[LMBJ] PdBa2Se (space group R-3m): calculated smallest direct gap = 1.010 eV
[DFT (PBEsol)] TiCl2 (space group R3m): calculated smallest direct gap = 1.102 eV
[hybrid DFT (HSE06)] GaCuCl4 (space group I-4), +1% biaxial strain in the (001) plane: calculated smallest direct gap = 3.917 eV
[hybrid DFT (HSE06)] GeN (space group Pnnm): calculated smallest direct gap = 2.097 eV
[DD-RSH-CAM] InNbO4 (space group P2/c), at 8 GPa: calculated smallest direct gap = 6.400 eV
[r2SCAN0] rock-salt magnesium telluride: calculated smallest direct gap = 4.100 eV [experiment: MgTe (zincblende, F-43m): band gap = 3.4 eV (direct, low temperature)]
[hybrid DFT (HSE06)] BeHgGeS4 (space group I-4): calculated smallest direct gap = 2.643 eV
[DD-RSH-CAM] orthorhombic lanthanum scandate (space group Pnma), +2.4% uniaxial strain along [010], other dimensions held: calculated smallest direct gap = 7.331 eV [experiment: unstrained LaScO3 (Pnma): band gap = 6.0 eV (onset of optical conductivity)]
[HISS+SOC] Pt2ZrSSe5 (space group P3m1), +2.25% uniaxial strain along [0001], other dimensions held: calculated smallest direct gap = 1.332 eV
[DFT-LDA] YScIn2N4 (space group P4/mmm) (remark: doubtful: the gap is so narrow that the bands may be crossed or inverted): calculated smallest direct gap = 0.103 eV
[HSE12s] stannite copper cadmium germanium selenide (space group I-42m), +0.8% uniaxial strain along [100]: calculated smallest direct gap = 1.162 eV, elastic strain energy = 0.204 meV atom⁻¹, σ (uniaxial, tension positive) = 0.357 GPa [experiment: unstrained Cu2CdGeSe4 (α, stannite type, I-42m): band gap = 1.29 eV]
[B1WC] ZnBa2SeO6 (space group Fm-3m), +2.4% biaxial strain in the (001) plane: calculated smallest direct gap = 1.272 eV, elastic strain energy = 4.827 meV atom⁻¹, mean in-plane stress (negative in compression) = 2.589 GPa
[HISS] Pt2SnHfSe8 (space group P2/m): calculated smallest direct gap = 1.608 eV
[GW (G0W0@LDA)] nitrosyl fluoride (NOF) (space group P212121), at 4.5 GPa (remark: doubtful: the cells may differ in a second way, such as a distortion that only some of them made, so their differences needn't come from the stated change): calculated smallest direct gap = 4.897 eV
[DFT (PBEsol)] Ta4Ba5O15 (space group P-3m1), +3% biaxial strain in the (0001) plane, other dimensions held: calculated smallest direct gap = 3.018 eV
[DFT-LDA] beryllium sulfide (BeS) (space group P-3m1): calculated smallest direct gap = 4.531 eV